Computed values

r²SCAN run on NdAl₂Ge₂ in #164 finished: density of states within about 0.2 eV of the Fermi level = 0.948 states/eV per atom, spin polarisation near the Fermi level = 77.21 %, largest spin moment on one atom = 2.990 μB
PBEsol run on ordered LaIn₀.₂₅Ga₀.₇₅ in #166, (112̄0) slab, t_film = 5.3 Å (remark: doubtful: the cells may differ in a second way, such as a distortion that only some of them made, so their differences needn't come from the stated change) finished: density of states within about 0.2 eV of the Fermi level = 0.872 states/eV per atom
DSH run on Mg₂Cd₃HgTe₆ in #156, indium atom occupying a mercury lattice site (In(Hg)), site fraction 1/4 (remark: doubtful) finished: theoretical widest gap near the Fermi level = 1.142 eV, net spin moment of the cell = 0.000 μB, largest spin moment on one atom = 0.000 μB
LDA run on Zr₃Ti₂Ir₃ in #193, iron atom occupying an iridium lattice site (Fe(Ir)), with 16.7% iron finished: density of states within about 0.4 eV of the Fermi level = 1.018 states/eV per atom
r²SCAN run on MgSc₅Se₆ in #12 finished: lattice constant a = 6.686 Å, lattice constant b = 11.61 Å, lattice constant c = 6.687 Å
LDA run on Ti₂Au₂AlTl in #115 (remark: doubtful: it includes the strain energy of another functional's geometry) finished: energy of mixing from TiAuAl and TiAuTl in the F-43m structure = -7.561 meV/atom
HSE06 run on LiMgRh₂Zn₂ in #1 (remark: doubtful: it includes the strain energy of another functional's geometry) finished: formation energy = -0.4 eV per atom
MS1 run on SrTl, (110) film, about 8 Å thick, with Li for the outermost Sr finished: work function = 3.4 eV
r²SCAN run on Sr₂CaTaO₆ in #12 finished: density = 5.642 g/cm³, mean distance to the nearest neighbour = 2.119 Å, lattice constant a = 10.13 Å, lattice constant b = 5.875 Å, lattice constant c = 5.922 Å, β of the conventional cell = 124.7 °
PBEsol run on Y₃RhPd₂InSn₂ in #38, (010) slab, t_film = 6.6 Å (remark: doubtful) finished: density of states within about 0.2 eV of the Fermi level = 0.589 states/eV per atom
r²SCAN run on Pd₅In in #155, gold atom occupying a palladium lattice site (Au(Pd)) (next to 2 In and 10 Pd), site fraction 1/20 (remark: doubtful) finished: density of states within about 0.4 eV of the Fermi level = 0.753 states/eV per atom
LDA run on BaIn₂Sb in #99 finished: density of states within about 0.4 eV of the Fermi level = 0.299 states/eV per atom
HSE06 run on Zn3N2 in Ia-3, In substituting for Zn, 1 in 24 finished: theoretical widest gap near the Fermi level = 0.553 eV, theoretical gap between filled and empty levels = 0.000 eV; vs experiment: Zn3N2 (cubic anti-bixbyite, Ia-3): optical gap = 1.35 eV (film, optical transmittance and reflectance)
PET-MAD-S 1.6 (machine-learned potential) run on Ti₈ZnSb₂ in #12 finished: volume = 18 Å³ per atom
r2SCAN+rVV10 run on RuRhCoAl3 in P3m1, (11-20) surface, 8.3 Å film finished: work function = 4.9 eV
r²SCAN run on Ba₄RhO₆ in #139, strontium atom occupying a barium lattice site (Sr(Ba)) (6-fold site), site fraction 1/12 finished: substitution energy = -0.1 eV
PBEsol run on La3Pd3PtGa4 in Imm2 finished: longitudinal speed of sound in a polycrystal = 3.729 km/s, transverse speed of sound in a polycrystal = 1.583 km/s, elastic Debye temperature = 193.8 K
PBEsol run on CdHg₄SeTe₄ in #1 finished: formation energy = -0.2 eV per atom
WC run on PdNiCu4 in P4/mmm finished: density of states within about 0.2 eV of the Fermi level = 0.473 states/eV per atom
SevenNet-0 (machine-learned potential) run on 4H-NbSe₂, oxygen atom occupying a selenium lattice site (O(Se)) (site 3 of 4), site fraction 1/24 (remark: doubtful: it includes the strain energy of another functional's geometry) finished: substitution energy = -2.1 eV
PBEsol run on Ca₆CuPtAu in #149 (remark: doubtful) finished: energy of mixing from Ca6Pt2Au and Ca6Cu2Au in the P-31m structure = -4.902 meV/atom
PET-MAD-S 1.6 (machine-learned potential) run on Ag₃In in #139 finished: formation energy = 0.0 eV per atom
r²SCAN run on CuAlGe in #216 finished: formation energy = -0.1 eV per atom
r²SCAN run on Mg₆LaCu₂ in #123, neutral magnesium monovacancy (V(Mg)) (site 3 of 3), supercell size: 72 atoms finished: density of states within about 0.4 eV of the Fermi level = 0.524 states/eV per atom
r²SCAN run on TaIr3 in R-3m, (0001) surface, 4.5 Å film finished: mean distance to the nearest neighbour = 2.583 Å, distance between the film's outermost nuclei = 2.094 Å, shortest distance between two atoms = 2.583 Å
r²SCAN run on In₆HgTe₄ in #2, (110) slab, t_film = 12.1 Å finished: surface energy = 0.2 J/m²
r²SCAN run on Ti₃In₂Se₆ in #12 finished: lattice constant a = 6.272 Å, lattice constant b = 10.87 Å, lattice constant c = 8.033 Å, density = 5.322 g/cm³, mean distance to the nearest neighbour = 2.682 Å, β of the conventional cell = 105.2 °
r²SCAN run on La3Pt9AlB2 in P-3m1, Sr substituting for La (6-fold site), 1 in 6 finished: density of states within about 0.4 eV of the Fermi level = 0.223 states/eV per atom
PBEsol run on HfTaVC2 in R3m, (11-20) surface, 4.7 Å film finished: surface energy = 3.3 J/m²
HSE06 run on ordered ZnS₀.₂Te₀.₈ in #8, antimony atom occupying a zinc lattice site (Sb(Zn)) (next to 4 Te), site fraction 1/25 (remark: doubtful: it includes the strain energy of another functional's geometry) finished: substitution energy = 3.1 eV
r2SCAN+SOC run on Mg₃ScPt₁₂ in #123, neutral scandium-on-magnesium antisite defect (Sc(Mg)) (site 2 of 2), 32-atom supercell, referenced to the pure elements (remark: doubtful: it includes the strain energy of another functional's geometry) finished: formation energy = -2.0 eV
PBEsol run on Ca2YPt9 in C2/m, Sr substituting for Ca, 1 in 6 finished: substitution energy = 0.4 eV